ordered Ge0.5Si0.5O2 (space group P21) (4 GPa) was studied in PBEsol, where its volume equals 13.5 Å³ per atom.

PtCoGeSi (space group Pm) was studied in PET-OMat-S (machine-learned potential), where its volume equals 14.2 Å³ per atom.

Within SevenNet-l3i5 (machine-learned potential), the titanium niobium carbide Ti3NbC4 (space group P-43m) is found to have a volume of 13.5 Å³ per atom.

Experimentally, Al2Au (Fm-3m) has a volume of 18.00 Å³/atom (diffraction). purple plague (Al2Au) (space group Fm-3m) was studied in RPBE, where its volume equals 19.0 Å³ per atom.

CdBe4S3Se2 (space group R3m) was studied in r²SCAN+rVV10, where its volume equals 17.3 Å³ per atom.

Within r²SCAN, ordered AlAs0.5Sb0.5 (space group P3m1) is found to have a volume of 26.1 Å³ per atom.

Within PBE, the zirconium hafnium titanium sulfide ZrHf2TiS8 (space group C222) is found to have a volume of 23.1 Å³ per atom.

In experiments on unstrained SnCs2Cl6 (Fm-3m), the volume is 30.77 Å³/atom (diffraction). Within PET-OMat-S (machine-learned potential), vacancy-ordered double perovskite SnCs2Cl6 (-1.2% isotropic strain within the (001) plane) is found to have a volume of 34.1 Å³ per atom.

Within PET-OMat-S (machine-learned potential), the strontium yttrium cobalt carbide SrYCo4C4 (space group F222) (-1% isotropic strain within the (001) plane) is found to have a volume of 11.5 Å³ per atom.

When In5Cl9 (R-3c) is measured, the volume is 28.01 Å³/atom (diffraction). the indium chloride In5Cl9 (space group R-3c) was studied in PET-OMat-S (machine-learned potential), where its volume equals 31.9 Å³ per atom.

ordered Si0.75Sn0.25 (space group Fm-3m) was studied in PW91, where its volume equals 18.4 Å³ per atom.

Within PBEsol, the ruthenium cobalt silicide RuCo3Si4 (space group R3) is found to have a volume of 11.2 Å³ per atom.

When BP (F-43m) is measured, the volume is 11.68 Å³/atom (diffraction). BP (space group Fmm2) was studied in optB88-vdW, where its volume equals 16.7 Å³ per atom.

Within PBE, Ir3PdSiGe3 (space group Pm) is found to have a volume of 15.8 Å³ per atom.

Within LDA, IrCoNiSi6 (space group I4mm) is found to have a volume of 13.3 Å³ per atom.

Na2FCl (space group R-3m) was studied in PET-MAD-S 1.6 (machine-learned potential), where its volume equals 16.8 Å³ per atom.